Benchmark for C8H8N2O (P-1)

### Volume
| source | value | notes |
|---|---|---|
| experiment | 9.66 Å³/atom | 293 K, diffraction |
| r2SCAN+rVV10 | 8.84 Å³/atom | calculated |